9R-barium metasilicate, uniaxial ε_[1-100] = -4.5%, ε_⊥ = 0 by HSE -> theoretical band gap 5.94 eV
MgCd3SeTe3 (Cm) by M11 -> theoretical band gap 6.04 eV
orthorhombic NbPd₂Zn (Fmmm, orthorhombic), with the lattice vectors of VPd₂Zn by HSE -> theoretical band gap 0.00 eV
half-Heusler ScRhTe by r2SCAN0 -> theoretical band gap 1.86 eV
tetragonal BeAl₂SiP₄ (I-42m, tetragonal) by HISS -> theoretical band gap 2.35 eV
Hg5S2Se2Te (Imm2) by M08-SO -> theoretical band gap 0.89 eV
Ga2TeSSe (Cc) by LC-ωPBE -> theoretical band gap 7.13 eV
monoclinic ordered GeS₀.₅Te₀.₅ (Cm, monoclinic), biaxially strained by +0.5% in the (100) plane by B3PW91 -> theoretical band gap 1.31 eV
tetragonal Ti₂Ni₂Cu₂InAl (P-4m2, tetragonal), with the lattice vectors of Ti₂Pt₂Cu₂InAl by HSE -> theoretical band gap 0.00 eV
hexagonal YInO₃ (yttrium indium oxide) (P6₃/mmc, hexagonal) by B1WC -> theoretical band gap 3.43 eV; vs experiment: YInO3 (P63cm): band gap 3.8 eV (powder, diffuse reflectance edge)
monoclinic Ba₂LaBiO₆ (C2/m, monoclinic) by HSE -> theoretical band gap 3.50 eV; vs experiment: band gap 1.6 eV (optical absorption)
monoclinic Sn₂Pt₂S₆TeSe (Cm, monoclinic) by r²SCAN -> theoretical band gap 0.41 eV
orthorhombic LaRhC₂ (Amm2, orthorhombic) by GGA-PBEsol (remark: doubtful: it relaxed to a cell whose proportions differ from the given one's by over 8%) -> theoretical band gap 0.00 eV
La6AsP3Se2 (C2) by HISS+SOC -> theoretical band gap 0.00 eV
hexagonal YIr₂Al₃ (P6/mmm, hexagonal) by HSE -> theoretical band gap 0.00 eV
tetragonal Y₂CuZnBi₂O₂ (P-4m2, tetragonal) by BEEF-vdW -> theoretical band gap 0.00 eV